post-perovskite CaIrO$_{3}$ (+1.6% biaxial strain in the (001) plane) was studied in PW91, where its net spin moment equals 0.10 μ_B/atom. As measured, unstrained CaIrO3 (Cmcm) has a saturation moment per atom of 0.008 μB (polycrystal, 5 K, SQUID magnetometry).
tungsten molybdenum nitride (WMoN$_{2}$) (#156) was studied in DFT-PBEsol, where its cell volume per atom equals 9.9 Å3/atom.